Within r2SCAN+rVV10, perovskite RuYO3 is found to have a theoretical band gap of 0.00 eV. When it is measured, the band gap is 0.07 eV (temperature dependence of resistivity).
TaRbP2O8 in C2/m, monoclinic ([001] axis strained by +1.5%, remaining dimensions unchanged) was studied in r²SCAN, where its theoretical band gap equals 3.90 eV.